Computed values

* ordered Zn0.5Hg0.5S0.5Se0.5 [P3m1, No. 156]: Stillinger-Weber (force field) volume per atom 24.0 Å³ per atom
* L12 LiAl3: PET-MAD-S 1.6 (machine-learned potential) volume per atom 16.0 Å³ per atom
* ScInYGaN4 [P2/m, No. 10], -1.6% uniaxial strain along [100]: DFT-PBEsol lattice parameter along the a axis 5.554 Å, lattice parameter b 3.220 Å, cell length c 5.666 Å, ρ 6.504 g/cm^3, average distance from each atom to its closest neighbor 2.212 Å, shortest In nearest-neighbour distance 2.225 Å
* ordered MoS1.25Se0.75 [Pm, No. 6], -2.4% biaxial strain in the (001) plane, other dimensions held: PBE+D3(BJ) calculated lowest direct bandgap 1.037 eV
* K2BiPb3 [R-3m, No. 166]: DFT-r2SCAN volume per atom 35.6 Å³ per atom
* Co2MoVP4 [P-6m2, No. 187]: DFT-PBE volume per atom 13.1 Å³ per atom
* rocksalt lanthanum monotelluride [Fm-3m, No. 225]: DFT-PBEsol D(E) averaged from about 0.2 eV below to about 0.2 eV above EF 0.670 states/eV per atom, average Fermi velocity 6.661 10⁵ m/s
* Ge3Si3N8 [R3], -3% biaxial strain in the (0001) plane: DFT-PBEsol (remark: doubtful) hole effective mass mh* harmonically averaged over directions 1.237 m_0
* HgZnSnSe2S2 [C2]: HSE06@PBE calculated lowest direct bandgap 1.753 eV
* Sc7InN8 [C2/m], -0.5% biaxial strain in the (010) plane: DFT-PBEsol hole effective mass mh* harmonically averaged over directions 0.391 m_0
* ordered AlSe0.75S0.25 [P3m1, No. 156], +1% uniaxial strain along [11-20]: r2SCAN+D3(BJ)-ATM calculated VBM–CBM gap 1.46 eV
* Al3P2As [P3m1, No. 156]: DFT-r2SCAN volume per atom 21.3 Å³ per atom
* zinc sulphate [F-43m, No. 216], at 4.5 GPa: DFT-PBEsol lattice parameter along the a axis 7.657 Å, ρ 2.389 g/cm^3, average distance from each atom to its closest neighbor 1.523 Å, shortest O nearest-neighbour distance 1.456 Å, first-shell O bond distance (max.) 1.456 Å, volume change -4.962 %; vs observed: ZnSO4 (Pnma) at ambient pressure: density = 3.8 g/cm³
* LaBiSc2O6 [P-3m1, No. 164]: DFT-PBEsol ρ 6.053 g/cm^3, average distance from each atom to its closest neighbor 2.122 Å, lattice parameter along the a axis 3.678 Å, cell length c 12.50 Å, ⟨dNN⟩ (Bi site, 6-fold coordination) 2.391 Å
* ordered In0.8Ga0.2Sb [Imm2, No. 44]: DFT-PBEsol volume per atom 33.4 Å³ per atom
* In2AlAs2Sb [P3m1, No. 156]: DFT (LDA) ΔEf -0.18 eV per atom
* Sn2ZrS6 [P-3m1, No. 164]: r2SCAN+D3(BJ) (remark: doubtful) volume per atom 22.8 Å³ per atom
* MnFeCo3Ni3 [P4mm]: DFT-PBE total magnetic moment per atom 1.52 μB/atom
* In4Ga2P3As3 [Cm, No. 8], -1.5% biaxial strain in the (001) plane, other dimensions held: DFT-PBEsol hole effective mass mh* harmonically averaged over directions 0.079 m_0, strain energy per atom 6.306 meV atom⁻¹, mean in-plane stress σ∥ (positive = tensile) -2.571 GPa
* rock-salt BaSe [Fm-3m], at 0.5 GPa: PBE+D3(BJ) volume per atom 35.4 Å³ per atom; vs observed: BaSe (Fm-3m) at ambient pressure: volume = 35.94 Å³/atom (diffraction)
* ordered GeS0.25Se0.75 [Pm, No. 6]: GLLB-SC hole effective mass mh* harmonically averaged over directions 0.641 m_0
* InTe [P63/mmc]: PBE+D3(BJ) volume per atom 29.9 Å³ per atom; vs observed: InTe (Fm-3m): volume = 29.22 Å³/atom (diffraction)
* Pd [Fm-3m]: DFT-r2SCAN bulk modulus B 184 GPa; vs observed: bulk modulus = 189 GPa (isothermal)
* ordered Si0.5Ge0.5 [I-4m2, No. 119], -1.6% biaxial strain in the (001) plane: GFN1-xTB (tight binding) (remark: without LO-TO splitting) ω_max(Γ) 445 cm⁻¹; vs observed: Si0.5Ge0.5 (diamond-type random alloy, Fd-3m): highest zone-centre phonon = 490 cm⁻¹ (film, 300 K, Raman scattering)
* tellurium [Pm-3m, No. 221], at 4 GPa: SevenNet-0 (machine-learned potential) volume per atom 30.4 Å³ per atom; vs observed: Te (P3121) at ambient pressure: volume = 33.94 Å³/atom (diffraction)
* CsCl-type nickel beryllide: DFT-PBE D(E) averaged from about 0.2 eV below to about 0.2 eV above EF 0.483 states/eV per atom, average Fermi velocity 4.175 10⁵ m/s, arithmetic mean of the Voigt and Reuss shear moduli 91.83 GPa, Hill-averaged Young's modulus 235.9 GPa, elastic stiffness coefficient c11 249.5 GPa, elastic stiffness coefficient c12 148.4 GPa; vs observed: Young's modulus = 186 GPa
* Rb3TiF7 [P4/mbm], -0.5% biaxial strain in the (001) plane: DFT-PBE lattice parameter along the a axis 8.256 Å, cell length c 6.068 Å, ρ 3.511 g/cm^3, average distance from each atom to its closest neighbor 2.264 Å, shortest Rb nearest-neighbour distance 2.824 Å, first-shell Rb bond distance (max.) 3.096 Å; vs observed: unstrained Rb3TiF7 (P4/mbm): a = 8.202, c = 5.979 Å (diffraction); unstrained Rb3TiF7 (phase not stated): density = 3.63 g/cm³
* Ba3ZrTi2O9 [Cmm2, No. 35]: DFT-PBEsol average electron effective mass 0.61 m_0
* Cd6ZnSeTe6 [Cm, No. 8]: MS2 hole effective mass mh* harmonically averaged over directions 0.190 m_0
* ScMoGa2 [Pmm2, No. 25]: DFT-PBEsol volume per atom 16.7 Å³ per atom
* wurtzite ZnO [P63mc], at 20 GPa: DFT-PBE volume change -11.18 %
* yttrium hexaboride [Pm-3m, No. 221]: MACE-MPA-0 (machine-learned potential) volume per atom 9.9 Å³ per atom